compound & symmetry & system & functional & remark & volume per atom [Å³/atom] & expt. \\
\hline
Ba2Sr3Pd & C2/m & - & GGA-PBEsol & doubtful: it relaxed to a cell whose proportions differ from the given one's by over 8% & 47 & - \\
BaZnO2 & R-3m & at 3 GPa & r²SCAN & - & 21 & BaZnO2 (P3121) at ambient pressure: volume = 16.84 Å³/atom (diffraction) \\
K3NaSe2 & P-4m2, #115 & - & r²SCAN & - & 35 & - \\
2H-SiC & P63mc, #186 & - & r²SCAN & - & 10 & volume = 10.34 Å³/atom (diffraction) \\
Hf2Pt2GeSn & R3m, #160 & - & r²SCAN & - & 20 & - \\
V2CuAl & I4/mmm, #139 & - & GGA-PBEsol & - & 13 & - \\
Nb5VMo2 & C2, #5 & -3% axial strain in the [100] direction & GGA-PBEsol & - & 16 & - \\
SnPb3Ge8 & Cm, #8 & - & MACE-MPA-0 (machine-learned potential) & - & 28 & - \\
Ni2Ge & P63/mmc, #194 & biaxial ε∥ = +1%, (11-20) plane & DFT-LDA & - & 11 & - \\
VRh2Ni & P4/mmm, #123 & - & SevenNet-l3i5 (machine-learned potential) & - & 13 & - \\
Hf2SnSb3 & P-4m2, #115 & biaxial ε∥ = +0.75%, (100) plane & N12 & - & 23 & - \\
BaCu2BP & I4mm, #107 & - & DFT-LDA & - & 17 & - \\
MgCdPbZnSe4 & I-4, #82 & - & WC & - & 29 & - \\
Zr6Al2GaN3 & C2/m, #12 & - & HSE & - & 16 & - \\
ScYPt2 & P4/mmm & - & OFR2 & - & 19 & - \\
LuScTe2BrCl & Pmm2, #25 & biaxial ε∥ = +3%, (001) plane & r2SCAN+D3(BJ) & - & 33 & - \\
CsNa2Bi & Pmmn, #59 & - & PET-MAD-S 1.6 (machine-learned potential) & - & 41 & - \\
Ti3Pt5 & P4/mmm & - & EAM (force field) & - & 16 & Ti3Pt5 (Ibam): volume = 15.21 Å³/atom (diffraction) \\
Zn2ZrO4 & Fd-3m & - & r2SCAN+rVV10 & - & 12 & - \\
TiV3C2P2 & P3m1, #156 & - & r2SCAN+SOC & - & 11 & - \\
Sc2NiPd & P4/mmm, #123 & - & rMS-RPBEl & - & 17 & - \\
V6MoW3 & Amm2 & - & r2SCAN+D3(BJ) & - & 14 & - \\
BaSrPdZn & R3m & - & r²SCAN & - & 36 & - \\
Mg3ZnSe4 & P-43m & - & GGA-PBEsol & - & 25 & - \\